Simulation summary

Crystal, Symmetry, Case, Method, Remark, Result, experimental value
BeZnSe2, P3m1, uniaxially strained by -1.5% along [0001], PET-MAD-S 1.6 (machine-learned potential), -, average lattice thermal conductivity at room temperature 23.25 W/(m·K); basal-plane (⊥ c) lattice thermal conductivity at room temperature 25.21 W/(m·K); c-axis lattice thermal conductivity at room temperature 19.32 W/(m·K); orientation-averaged phonon thermal conductivity at room temperature for isotopically pure material 25.64 W/(m·K), -
Zn5S2Se2Te, R3m, (10-10)-plane biaxial strain: -1.5%, LDA, -, strain energy Es 3.938 meV per atom; direction-averaged in-plane stress σip (positive for tension) -1.979 GPa, -
MgZn3S2Se2, R3m, -, r2SCAN, -, theoretical band gap 2.07 eV, -
Si-III, -, 2 GPa, r2SCAN, -, theoretical band gap 0.00 eV, "Si (BC8, Ia-3) at ambient pressure: band gap = 0.03 eV (direct)"
MgPtP, P-6m2, -, r2SCAN, -, density of states within about 0.2 eV of the Fermi energy 0.309 states/eV per atom; ⟨vF⟩ 9.117 10⁵ m/s; isotropically averaged Drude plasma energy 6.470 eV; intraband plasma frequency ωp (E ∥ ab) 7.179 eV; free-carrier plasma energy in the c direction 4.744 eV; ρ0λ averaged over transport directions 11.27 10⁻¹⁶ Ω m², -
Zr6InGa, Pm-3, -, SevenNet-l3i5 (machine-learned potential), -, B0 87 GPa, -
CaSn2Sb, P4/mmm, (001)-plane biaxial strain: -1.5%, HSE06, -, theoretical band gap 0.00 eV, -
Li5AlO4, P2/m, -, evGW0@r²SCAN, -, theoretical band gap 8.42 eV, -
Fe2CoPb, F-43m, -, BEEF-vdW, -, magnetization M 1.51 μ_B/atom, -
ScHfSb, P4/nmm, -, LDA, -, theoretical band gap 0.00 eV, -
Na2TeO3, P321, -, HSE06, -, theoretical band gap 4.30 eV, -
In7As2Bi5, R3m, on the lattice of In7As2Sb5, HSE06, -, theoretical band gap 0.00 eV, -
Al4P3Sb, Amm2, uniaxially strained by -1% along [100], r2SCAN, -, strain energy Es 0.871 meV per atom; applied uniaxial stress (σ > 0 for tension) -1.238 GPa, -
In3Al2NAs4, R3m, -, HSE06, -, formation energy per atom -0.24 eV/atom, -
NbWSi2C4, P3m1, -, r2SCAN, -, lowest Γ-point phonon frequency excluding acoustic modes (imaginary reported as negative) 88.12 1/cm, -
Ta7NbPt2, Amm2, -, PBEsol, -, volume per atom 17.1 Å³/atom, -
Li2PbGeTe3Se, Cm, -, PBEsol, doubtful, mean electronic dielectric constant ε∞ 12.58; n∞ (orientational average) 3.547, -
Sr2Na2AsPO8, Amm2, -, PBEsol, -, directionally averaged hole effective mass (harmonic mean) 3.010 m₀, -
RbHS, Cmcm, 3 GPa, MS-PBEl, doubtful: it relaxed to a cell whose proportions differ from the given one's by over 8%, theoretical smallest direct gap 4.064 eV, -
antiperovskite Ba3SnO, Pm-3m, -, PET-OMAD-S (machine-learned potential), -, volume per atom 31.6 Å³/atom, volume = 32.34 Å³/atom (diffraction)
Li4HF3, Pm-3m, -, AFQMC, -, volume per atom 8.0 Å³/atom, -
Al3B2P3As2, R3m, (0001)-plane biaxial strain: -0.75%, HSE06, -, lowest Γ-point phonon frequency excluding acoustic modes (imaginary reported as negative) 68.63 1/cm, -
Li2Mg2SbAs, P4mm, -, SCAN, -, volume per atom 22.2 Å³/atom, -
Hg2InAlF4, P1, -, PBEsol, -, average nearest-neighbor distance 2.110 Å; lattice constant c 6.877 Å; mean first-shell distance at the F site 1.695 Å, -